Simulation summary

When Eu2SiO4 [C2/m] is calculated with DFT-r2SCAN, the cell volume per atom is 13.8 Å^3/atom. In the lab, Eu2SiO4 (Pnma) shows a volume of 14.10 Å³/atom (diffraction). When V3BN [Cmcm, No. 63] is calculated with DFT-r2SCAN, the cell volume per atom is 9.8 Å^3/atom. When Cu2O3 [Fdd2] is calculated with r2SCAN+rVV10, the cell volume per atom is 9.6 Å^3/atom. When Li4ZnIrO6 [C2] is calculated with DFT-r2SCAN, the cell volume per atom is 8.9 Å^3/atom. We ran r2SCAN+rVV10 on PbSnO2 [Pc, No. 7] and found that its cell volume per atom is 19.2 Å^3/atom. We ran DFT-r2SCAN on LiTi2Mn2Al [C2/m, No. 12] and found that its cell volume per atom is 15.5 Å^3/atom. We ran DFT-r2SCAN on Na3FeO2 [Ibam, No. 72] and found that its cell volume per atom is 14.1 Å^3/atom. When HfRh2Be [Fm-3m, No. 225] is calculated with DFT-r2SCAN, the cell volume per atom is 14.2 Å^3/atom.